Crystal & Symmetry & System & Functional & Remark & Highest zone-center phonon frequency [cm-1] & measured \\
\hline
InGaAs2 & P3m1 & -0.5% biaxial strain in the (0001) plane & PBEsol & without LO-TO splitting & 249 & - \\
MoAl$_2$ & P4/mmm, no. 123 & +1.5% biaxial strain in the (001) plane, other dimensions held & EAM (force field) & without LO-TO splitting & 240 & - \\
Ba$_3$SSe$_2$ & P-6m2, no. 187 & - & PBE+D3 & without LO-TO splitting & 246 & - \\
Cu2InGaO4 & P-3m1 & -2.4% biaxial strain in the (0001) plane & PBE & without LO-TO splitting & 699 & - \\
titanium aluminide (TiAl) & P-6m2, no. 187 & - & r2SCAN & without LO-TO splitting & 353 & - \\
EuGe2-type calcium disilicide & - & - & PBE & doubtful: differences from other cells or methods may come from unequal k-meshes, smearings or other settings; without LO-TO splitting & 423 & CaSi2 (layered Zintl phase, R-3m): highest zone-centre phonon = 415 cm⁻¹ (powder, Raman spectroscopy) \\
rock-salt lanthanum phosphide & Fm-3m, no. 225 & +1.5% biaxial strain in the (001) plane & PBE+D3(BJ) & without LO-TO splitting & 196 & - \\
hcp Co & P63/mmc & -1.2% biaxial strain in the (0001) plane & PBEsol & without LO-TO splitting & 267 & - \\
Pd$_2$Au & Immm, no. 71 & +6.75% shear strain between [100] and [010] & PBE & without LO-TO splitting & 181 & - \\
spinel zinc thiochromite & - & -1.5% uniaxial strain along [001] & PET-OMat-S (machine-learned potential) & without LO-TO splitting & 371 & - \\
calcite-type cobalt carbonate & - & +3% uniaxial strain along [0001], other dimensions held & CHGNet 0.3.0 (machine-learned potential) & without LO-TO splitting & 1091 & - \\
Rh$_3$Co$_3$Al$_2$ & P-6m2, no. 187 & - & SevenNet-l3i5 (machine-learned potential) & without LO-TO splitting & 310 & - \\